| formula | space group | system | method | remark | result | measured |
|---|---|---|---|---|---|---|
| wolframite-type zinc tungsten oxide | - | - | rVV10 | - | formation energy per atom -2.12 eV atom⁻¹ | formation enthalpy = -1231 kJ/mol (298 K, Kubaschewski's thermochemical tables) |
| La$_2$SSe$_2$ | P$\bar{6}$m2, hexagonal | - | PBE | - | calculated minimum direct band gap 1.583 eV | - |
| wurtzite GaN | P63mc | - | PW91 | - | Hill-averaged shear modulus G$_H$ 99.54 GPa; Hill-averaged Young's modulus 253.2 GPa; elastic stiffness coefficient c$_{11}$ 330.3 GPa; elastic stiffness coefficient c$_{12}$ 129.9 GPa; elastic stiffness coefficient c$_{13}$ 96.41 GPa; elastic stiffness coefficient c$_{33}$ 358.7 GPa | shear modulus = 123 GPa (isotropic average of measured elastic constants), Young's modulus = 305 GPa (hexagonal, Voigt average of measured single-crystal stiffnesses), C11 = 390 GPa (298 K), C12 = 145 GPa (wurtzite, single crystal, bulk), C13 = 106 GPa (single crystal, 300 K), C33 = 398 GPa (wurtzite) |
| InGaScAlO$_6$ | R3, rhombohedral | -1.5% [0001] uniaxial strain | PBE | doubtful | harmonic average of the effective mass of holes over crystal directions 2.157 m_e | - |
| CdCuO2 | P-4m2 | - | SevenNet-l3i5 (machine-learned potential) | - | Hill-averaged shear modulus G$_H$ 27.15 GPa; Hill-averaged Young's modulus 73.38 GPa; elastic stiffness coefficient c$_{11}$ 212.4 GPa; elastic stiffness coefficient c$_{12}$ 162.8 GPa; elastic stiffness coefficient c$_{13}$ 53.04 GPa; elastic stiffness coefficient c$_{33}$ 51.75 GPa | - |
| VMoGeSi$_3$ | Amm2, orthorhombic | - | PET-MAD-S 1.6 (machine-learned potential) | - | bulk modulus 177 GPa | - |
| Cu-Sn compound Cu$_3$Sn | P6$_3$/mmc, hexagonal | +3% strain along the [1$\bar{1}$00] axis, no transverse cell relaxation | MACE-MPA-0 (machine-learned potential) | - | lowest optical-branch frequency at the BZ center (negative for an imaginary mode) 71.13 cm⁻¹ | - |
| Co-Pt-Pd-Mn compound CoPtPdMn | Pmmm, orthorhombic | -0.8% [010] uniaxial strain | PBE | - | net magnetic moment μ 0.00 μB/atom | - |
| 8H-ZnS | P63mc | -3% biaxial strain in the (0001) plane | LDA | - | harmonic average of the effective mass of holes over crystal directions 0.427 m_e; strain energy E$_s$ 18.52 meV/atom; mean in-plane stress σ$_∥$ (positive = tensile) -5.399 GPa | unstrained ZnS (phase not stated): hole mass = 0.58 m_e |
| Li$_6$NiV$_2$F$_{18}$ (lithium nickel vanadium fluoride) | C2/m, monoclinic | - | PBE+U | - | net magnetic moment μ 0.07 μB/atom | - |
| MgLaYO$_4$ (magnesium lanthanum yttrium oxide) | I4mm, tetragonal | at a pressure of 2 GPa | LDA | doubtful | harmonic average of the effective mass of holes over crystal directions 1.617 m_e | - |
| gallium monoselenide | - | atomically thin sheet, in-plane ε$_{xx}$ = ε$_{yy}$ = -0.8% | PBE0@PBE | - | calculated band gap E$_g$ 3.86 eV | - |
| ordered SnS$_{1.75}$Se$_{0.25}$ | Pm, monoclinic | - | PBE+D3(BJ) | doubtful | CBM effective mass 0.36 m_e | - |
| ordered Cd$_{0.5}$Hg$_{0.5}$I$_2$ | P$\bar{4}$m2, tetragonal | - | PBEsol+D3(BJ) | - | calculated minimum direct band gap 1.397 eV | - |
| W-Ir-Ag compound W$_2$IrAg | Pmm2, orthorhombic | at a pressure of 6 GPa | PBE | - | lattice parameter a 2.764 Å; unit cell dimension b 4.504 Å; lattice parameter c 4.927 Å; density 18.07 g/cm^3; mean distance to the closest neighbouring atom 2.762 Å; shortest bond length from Ir to its first coordination sphere 2.764 Å | - |
| B2NP | Cmm2 | at 2 GPa | PBEsol0 | - | calculated minimum direct band gap 2.390 eV | - |
| ZnCdSn$_2$O$_6$ (zinc cadmium tin oxide) | Cm, monoclinic | - | SevenNet-l3i5 (machine-learned potential) | without LO-TO splitting | highest optical phonon frequency at Γ 622 cm⁻¹ | - |
| boron nitride | Fmm2, orthorhombic | - | GFN1-xTB (tight binding) | - | ΔE (vs. P$\bar{6}$m2 phase) 0.12 meV/atom | - |
| rock-salt VC | Fm-3m | at 10 GPa | optB88-vdW | - | cell volume per atom 8.8 Å^3/atom | VC (Fm-3m) at ambient pressure: volume = 9.14 Å³/atom (diffraction) |
| HfSiC$_2$ | P3m1, trigonal | - | PBE | - | formation energy per atom -0.11 eV atom⁻¹ | - |
| hcp rhenium | P6$_3$/mmc, hexagonal | (0001) biaxial strain, ε$_∥$ = +1.5%, ε$_⊥$ = 0 | EAM (force field) | - | strain energy E$_s$ 18.44 meV/atom; mean in-plane stress σ$_∥$ (positive = tensile) 13.06 GPa | - |
| MgZn2O3 | C2221 | - | SevenNet-0 (machine-learned potential) | - | energy relative to the I$\bar{4}$m2 ordering 0.591 meV/atom | - |
| lanthanum aluminium oxide | Imma, orthorhombic | - | PBEsol | - | cell volume per atom 10.8 Å^3/atom | LaAlO3 (Pm-3m): volume = 11.08 Å³/atom (diffraction) |
| Mn-Fe-Co-Pd compound MnFeCo$_3$Pd$_3$ | Pmmm, orthorhombic | - | PET-OMat-S (machine-learned potential) | - | bulk modulus 106 GPa | - |